Ta3Ge4Si2 (#21), under uniaxial strain of -2% in the [001] direction by r2SCAN meta-GGA → a 4.929 Å, unit-cell edge length b 8.538 Å, c 6.547 Å, density 10.72 g cm⁻³, average nearest-neighbor distance ⟨d_NN⟩ 2.568 Å, minimum first-shell distance around Ta 2.589 Å
ordered NaSbTe0.5Se1.5 (#6), (001) biaxial strain, ε = -2% by DFT (PBEsol) → a 7.050 Å, unit-cell edge length b 4.076 Å, c 7.641 Å, density 5.199 g cm⁻³, average nearest-neighbor distance ⟨d_NN⟩ 2.887 Å, minimum first-shell distance around Na 2.914 Å
MnNbSi (#189) by DFT (PBEsol) → a 6.365 Å, c 3.436 Å, density 7.270 g cm⁻³, average nearest-neighbor distance ⟨d_NN⟩ 2.436 Å, minimum first-shell distance around Nb 2.579 Å, maximum first-shell bond length around niobium 2.852 Å [observed: a = 6.416, c = 3.553 Å (diffraction)]
ordered Zr0.5Ti0.5Se2 (#115) by DFT (PBEsol) → a 4.498 Å, c 6.506 Å, density 5.741 g cm⁻³, average nearest-neighbor distance ⟨d_NN⟩ 2.613 Å, minimum first-shell distance around Se 2.582 Å, maximum first-shell bond length around selenium 3.376 Å
NbVO4 (#119), AFM stacking of FM (001) layers by DFT (PBEsol) → a 3.858 Å, c 9.618 Å, density 4.821 g cm⁻³, average nearest-neighbor distance ⟨d_NN⟩ 1.969 Å
Ca3BN2Br3 (#155), (0001) biaxial strain, ε = +2% by r2SCAN meta-GGA → a 16.34 Å, c 11.85 Å, density 2.899 g cm⁻³, average nearest-neighbor distance ⟨d_NN⟩ 2.227 Å, minimum first-shell distance around Ca 2.313 Å, maximum first-shell bond length around calcium 2.370 Å
ordered Mg0.25Zn0.75Se (#156), (0001) biaxial strain, ε = +3% by DFT (PBE) → a 4.213 Å, c 13.18 Å, density 4.394 g cm⁻³, average nearest-neighbor distance ⟨d_NN⟩ 2.506 Å, minimum first-shell distance around Se 2.483 Å, maximum first-shell bond length around selenium 2.604 Å
NbZrPb2O6 (#123), at 9 GPa by DFT (PBE) → a 4.069 Å, c 8.145 Å, density 8.554 g cm⁻³, average nearest-neighbor distance ⟨d_NN⟩ 2.188 Å
Cd3Hg2ZnTe6 (P3m1) by DFT (PBE) → a 4.617 Å, c 22.80 Å, density 6.192 g cm⁻³, average nearest-neighbor distance ⟨d_NN⟩ 2.816 Å
In2Sc2YN5 (#107) by r2SCAN meta-GGA → a 3.300 Å, c 23.27 Å, density 6.272 g cm⁻³, average nearest-neighbor distance ⟨d_NN⟩ 2.275 Å
GeSi3C3Sn (#156) by DFT (PBEsol) → a 3.350 Å, c 11.46 Å, density 4.646 g cm⁻³, average nearest-neighbor distance ⟨d_NN⟩ 1.962 Å, minimum first-shell distance around Ge 2.288 Å, maximum first-shell bond length around germanium 2.288 Å
Co3PtGeSi3 (#6), (001) biaxial strain, ε = +1.2% by DFT (PBE) → a 5.361 Å, unit-cell edge length b 3.296 Å, c 5.963 Å, density 8.334 g cm⁻³, average nearest-neighbor distance ⟨d_NN⟩ 2.321 Å, minimum first-shell distance around Ge 2.365 Å
VBiS4 (#187), under uniaxial strain of +2.4% in the [11-20] direction by PBE+D3(BJ) → a 3.425 Å, c 11.72 Å, density 5.346 g cm⁻³, average nearest-neighbor distance ⟨d_NN⟩ 2.563 Å, minimum first-shell distance around S 2.415 Å, maximum first-shell bond length around sulfur 2.717 Å
Si3GeSn2 (I-4m2), at 3 GPa by DFT (PBEsol) → a 4.075 Å, c 17.33 Å, density 4.552 g cm⁻³, average nearest-neighbor distance ⟨d_NN⟩ 2.477 Å, minimum first-shell distance around Ge 2.418 Å, maximum first-shell bond length around germanium 2.418 Å
In7P5As2 (#160), (0001) biaxial strain, ε = +0.5% by DFT (PBE) → a 4.282 Å, c 72.83 Å, density 4.775 g cm⁻³, average nearest-neighbor distance ⟨d_NN⟩ 2.599 Å, minimum first-shell distance around As 2.645 Å, maximum first-shell bond length around arsenic 2.675 Å
LiKTe (#129), (001) biaxial strain, ε = -1% by DFT (PBE) → a 4.795 Å, c 7.834 Å, density 3.202 g cm⁻³, average nearest-neighbor distance ⟨d_NN⟩ 3.094 Å, minimum first-shell distance around K 3.558 Å, maximum first-shell bond length around potassium 3.632 Å [observed: unstrained LiKTe (P4/nmm): a = 4.839, c = 7.717 Å (diffraction)]